| formula | symmetry | case | method | remark | result | experimental value |
|---|---|---|---|---|---|---|
| orthorhombic silicon monoselenide (SiSe) | Cmc2₁, orthorhombic | - | diffusion Monte Carlo on cohesion (with LDA's fixed nodes, against r²SCAN+rVV10) | - | DMC correction to E_coh -0.12 eV atom⁻¹ | - |
| monoclinic Hf₂OZr | Cc, monoclinic | (3 0 1̄) face | DFT-r2SCAN | - | surface energy σ 2.1 J/m2 | - |
| monoclinic Al₄GeO₈ | C2/m, monoclinic | - | DFT-r2SCAN | - | atomic volume 10 Å3/atom | - |
| FeB-type CuY | Pnma, orthorhombic | - | DFT-r2SCAN | - | formation enthalpy -0.2 eV atom⁻¹ | CuY (Pm-3m): formation enthalpy -39 kJ/mol |
| rhombohedral Ba₂NNa | R3m, rhombohedral | - | DFT-r2SCAN | - | atomic volume 37 Å3/atom | - |
| orthorhombic Ge₂Pr₃Si₂ | Immm, orthorhombic | (1 1 2) face | DFT-r2SCAN | - | surface energy σ 0.9 J/m2 | - |
| monoclinic Co₂Zr₃ | C2/m, monoclinic | - | DFT-r2SCAN | the magnetic order is undecided | magnetic moment 0.1 Bohr magnetons per atom | - |
| triclinic ferrous tungstate (FeWO₄) | P1̄, triclinic | - | DFT-HSE06 | - | calculated bandgap 2.5 eV | - |
| orthorhombic ordered Ga₀.₂Al₀.₈Sb | Imm2, orthorhombic | - | DFT-r2SCAN | - | modulus of rigidity 33 GPa; Young's modulus E 83 GPa | - |
| rhombohedral BZr₂ | R3̄m, rhombohedral | - | DFT-r2SCAN | - | density 5.69 g/cm³; E_hull (compound itself excluded from the hull) 169 meV per atom; DOS(E_F) 0.54 per eV per atom | - |
| FeVO4 | I41md | - | r²SCAN+U | - | formation enthalpy -2.0 eV atom⁻¹ | FeVO4 (P-1): formation enthalpy -277.72 kcal/mol (298 K) |
| orthorhombic AlFeMn₂ | Imm2, orthorhombic | - | DFT-r2SCAN | - | largest local moment 3.22 μB; magnetization 0.00 T; absolute spin polarisation at the Fermi level 0.00 %; energy by which FM order is favored over the best competing order -63 meV per magnetic atom | - |